Calculated properties

DFT-PBEsol run on anduoite (RuAs2), (100) facet, 10.9 Å film finished: mean distance to the nearest neighbour = 2.393 Å, distance between the film's outermost nuclei = 9.991 Å, shortest distance between two atoms = 2.353 Å
r²SCAN+rVV10 run on Hf2ZrTiTe8 in P2/m (remark: doubtful: the average over energy may be far from the value at the Fermi level itself, and can even change the other way) finished: density of states within about 0.4 eV of the Fermi level = 0.285 states/eV per atom
DFT-PBEsol run on VCo2Sn (110) surface in Fm-3m, 6.3 Å film finished: mean distance to the nearest neighbour = 2.468 Å, distance between the film's outermost nuclei = 4.745 Å, shortest distance between two atoms = 2.415 Å
DFT-PBEsol run on GaAl4As5 in Cm, Si_As (next to 3 Al and 1 Ga), 1 in 15 finished: computed widest gap near the Fermi level = 1.104 eV, computed gap between filled and empty levels = 0.000 eV
SevenNet-l3i5 (machine-learned potential) run on Sc3Ga2N5 in C2/m, C_N (next to 3 Ga and 3 Sc), 1 in 15 finished: substitution energy = 2.42 eV
DFT (LDA) run on AlH3 (010) surface in Pnnm, 3.7 Å film (remark: doubtful: it includes the strain energy of another functional's geometry) finished: surface energy = 0.56 J/m²
revPBE+D3 run on Si2GeN4 in P2_1/m, S_N (site 4 of 4), 1 in 16 finished: net spin moment of the cell = 0.995 μB, largest spin moment on one atom = 0.117 μB
DFT-HSE06 run on MgSiP2 (010) surface in Pna2_1, 4.0 Å film finished: electron affinity = 4.02 eV
rev-vdW-DF2 run on W2Se3Te in Pmn2_1 (remark: doubtful) finished: mean electron mass = 0.61 electron masses
DFT-PBEsol run on Y2AlSnGe2, (100) film, about 10 Å thick (on the ordered crystal's own axes), with Lu for the outermost Y (remark: doubtful) finished: density of states within about 0.2 eV of the Fermi level = 0.572 states/eV per atom
DFT-PBE run on ScTaMo4 in F-43m, neutral v_Mo, 24-atom cell, from the pure elements finished: defect formation energy = 2.89 eV
vdW-DF2 run on InGaSe2 in Cm finished: mean electron mass = 0.07 electron masses
DFT-PBE run on CoPtNi in Imm2, (010) surface, 9.1 Å film finished: mean distance to the nearest neighbour = 2.522 Å, distance between the film's outermost nuclei = 7.268 Å, shortest distance between two atoms = 2.483 Å
rSCAN run on Ga3TeSeS, two-dimensional (2D) nanosheet (remark: doubtful: it includes the strain energy of another functional's geometry) finished: energy of mixing from Ga3TeSe2 and Ga3TeS2 as such sheets = 0.626 meV/atom
DFT-PBE run on NbW3 in P4/mmm finished: density of states within about 0.4 eV of the Fermi level = 0.412 states/eV per atom
PET-OMAD-S (machine-learned potential) run on WMo (110) surface in P4/mmm, 9.0 Å film finished: surface energy = 3.24 J/m²
DFT-PBEsol run on NbP in I4_1md finished: volume = 15.5 Å³ per atom
PET-OMAD-S (machine-learned potential) run on Y3InP4 in Pm-3m, neutral v_P (next to 6 Y), 32-atom cell, from the pure elements finished: defect formation energy = 3.22 eV
DFT (LDA) run on hexagonal GaS, two-dimensional (2D) nanosheet, 1 layer finished: ionization potential = 6.43 eV [experiment: GaS (P63/mmc): ionisation energy = 6.5 eV (ultraviolet photoemission in ultrahigh vacuum)]
DFT-PBE run on ScTiH4 in R-3m finished: density of states within about 0.4 eV of the Fermi level = 0.325 states/eV per atom
DFT-r2SCAN run on SnPtSe3S, two-dimensional (2D) nanosheet (remark: doubtful) finished: ionization potential = 5.84 eV
DFT (LDA) run on massicot (PbO) finished: hole mass (harmonic mean over directions) = 2.162 m_e
DFT-PBEsol run on KLaHf2O6 in I-42m, neutral La_Hf, 40-atom cell (remark: doubtful: the moment doesn't fit the electron count, so bands are partly filled on this k-mesh) finished: net spin moment of the cell = 0.860 μB, largest spin moment on one atom = 0.080 μB
DFT-PBEsol run on Pb5SeTe4 in I4/mmm, Sb substituting for Pb (next to 1 Se and 5 Te), 20% Sb finished: computed widest gap near the Fermi level = 0.215 eV, computed gap between filled and empty levels = 0.000 eV
revPBE run on LaSc2BiO6 in R3, neutral v_Sc (site 2 of 2), 30-atom cell, from the pure elements (remark: doubtful: it includes the strain energy of another functional's geometry) finished: defect formation energy = 11.64 eV
PBE+rVV10L run on HfSSe in P3m1, two-dimensional (2D) nanosheet, 1 layer finished: ionization potential = 5.75 eV
DFT (LDA) run on EuGe2-type CaSi2 in P-3m1, (11-20) surface, 7.8 Å film finished: density of states within about 0.2 eV of the Fermi level = 0.383 states/eV per atom
DFT-r2SCAN run on AlBN2 (11-20) surface in P3m1, 7.1 Å film finished: electron affinity = 2.48 eV
DFT-r2SCAN run on MgZn2-type YRe2 (10-10) surface, 4.7 Å film finished: work function = 3.09 eV
WC run on Ca2In (010) surface in Pnma, 8.0 Å film (remark: doubtful) finished: density of states within about 0.2 eV of the Fermi level = 0.937 states/eV per atom
HSE06@PBE run on cubic CdTe (110) surface in F-43m, 11.3 Å film finished: computed band gap = 2.10 eV [experiment: bulk CdTe (cubic, F-43m): band gap = 1.45 eV]
DFT-HSE06 run on Pt4SeS7 in P3m1, two-dimensional (2D) nanosheet, 2 layers (remark: doubtful) finished: ionization potential = 6.36 eV